Task: estimate the GGA-PBE result for Sn₅C₂Ge₃ (I4̄m2).
Answer: V/N 24.5 Å^3/atom

Task: estimate the GGA-PBE result for sulvanite-type Cu₃TaTe₄.
Answer: V/N 27.1 Å^3/atom

Task: estimate the r²SCAN+rVV10 result for PtS₂ (P3̄m1) ((0001)-plane biaxial strain: +2%) (remark: doubtful: it relaxed to a cell whose proportions differ from the given one's by over 8%).
Answer: V/N 18.6 Å^3/atom
In experiments on unstrained PtS2 (P-3m1), the volume is 18.26 Å³/atom (diffraction).

Task: estimate the rev-vdW-DF2 result for BaGeCl₄ (P4/nmm).
Answer: V/N 26.7 Å^3/atom

Task: estimate the DFT-LDA result for TiO₂ (P6₄22) ((0001)-plane biaxial strain: -2%).
Answer: V/N 18.8 Å^3/atom
In the lab, unstrained TiO2 (P42/mnm) shows a volume of 10.38 Å³/atom (diffraction).

Task: estimate the GGA-PBEsol result for IrCuAl₃ (P3m1).
Answer: V/N 15.2 Å^3/atom

Task: estimate the vdW-DF result for Ag2InAl3 (Fmm2).
Answer: V/N 20.7 Å^3/atom

Task: estimate the PET-MAD-S 1.6 (machine-learned potential) result for SnGe3Si12 (R3m) (+1.5% biaxial strain in the (0001) plane).
Answer: V/N 21.9 Å^3/atom

Task: estimate the GGA-PBEsol result for YScGa₂N₄ (R3̄m).
Answer: V/N 11.0 Å^3/atom

Task: estimate the PET-OMat-S (machine-learned potential) result for TaNbN2 (Fdd2).
Answer: V/N 11.0 Å^3/atom

Q: What does r²SCAN give for Sb2Pb2O7 (Fd-3m)?
A: The V/N is 14.0 Å^3/atom.
In experiments on it, the volume is 12.78 Å³/atom (diffraction).

Task: estimate the SevenNet-l3i5 (machine-learned potential) result for Zr₂Fe₃Ga (P6₃/mmc) ((101̄0)-plane biaxial strain: +2.4%).
Answer: V/N 15.4 Å^3/atom

Task: estimate the GGA-PBE result for PdNi₃Ge₄ (Pm) (uniaxial strain ε = -1.5% along [001]).
Answer: V/N 14.6 Å^3/atom

Task: estimate the SevenNet-l3i5 (machine-learned potential) result for RbC₈ (P6/mmm).
Answer: V/N 14.1 Å^3/atom

Q: What does vdW-DF-C09 give for InNbP2I2 (P2/m)?
A: The V/N is 26.3 Å^3/atom.

Q: What does GGA-PBEsol give for Te₂O₃Se₃ (Cmm2) (at 4 GPa)?
A: The V/N is 20.6 Å^3/atom.

Q: What does PBE+D3 give for Na₂O (Pn3̄m)?
A: The V/N is 21.1 Å^3/atom.
When Na2O (Fm-3m) is measured, the volume is 14.25 Å³/atom (diffraction).

Q: What does PET-OMat-S (machine-learned potential) give for Zr₅TiN₆ (Pmmm) ((001)-plane biaxial strain: -1%)?
A: The V/N is 11.6 Å^3/atom.

Q: What does r²SCAN give for MgSiAs₂ (P3m1)?
A: The V/N is 24.0 Å^3/atom.

Q: What does PET-OMAD-S+D3(BJ) (machine-learned potential) give for In₄Ga₃As₇ (R3m) (R3m-ordered, unlike-pair fraction 14%)?
A: The V/N is 25.1 Å^3/atom.

Task: estimate the GGA-PBEsol result for Sr2NbTiO6 (P4/mmm) (at 6 GPa).
Answer: V/N 12.1 Å^3/atom

Task: estimate the GGA-PBE result for FeCoNi (Imm2).
Answer: V/N 11.2 Å^3/atom

Task: estimate the GGA-PBE result for α-Sn (Fd-3m).
Answer: V/N 36.8 Å^3/atom
Experiment gives it a volume of 34.19 Å³/atom (diffraction).

Q: What does MACE-MPA-0+D3(BJ) (machine-learned potential) give for Na₂TaNbO₆ (R3)?
A: The V/N is 13.0 Å^3/atom.